Simulation summary

Task: estimate the PBE+D3(BJ) result for monoclinic Ta2N2PBr in No. 7.
Answer: lattice constant a 8.445 Å, lattice constant b 5.147 Å, lattice constant c 5.238 Å, density 7.514 g/cm³, mean distance to the nearest neighbour 2.219 Å and β of the conventional cell 103.6 °

Task: estimate the DFT-PBEsol result for cubic TaNiSi in No. 216.
Answer: lattice constant a 5.611 Å, density 10.06 g/cm³ and mean distance to the nearest neighbour 2.430 Å

Experimentally, MnPS3 (C2/m) has a = 6.08 Å (on the paper's own axes).
Q: What does r²SCAN+rVV10 give for MnPS3 in C2/m (+1.5% uniaxial strain along [010])?
A: The lattice constant a is 5.998 Å, the lattice constant b is 10.60 Å, the lattice constant c is 6.749 Å, the density is 2.946 g/cm³, the mean distance to the nearest neighbour is 2.140 Å and the shortest distance from S to its first shell of neighbours is 2.025 Å.

Q: What does DFT-PBE give for monoclinic TaWMoP3 in No. 8?
A: The lattice constant a is 8.621 Å, the lattice constant b is 3.267 Å, the lattice constant c is 6.533 Å, the density is 10.19 g/cm³, the mean distance to the nearest neighbour is 2.469 Å and the β of the conventional cell is 101.4 °.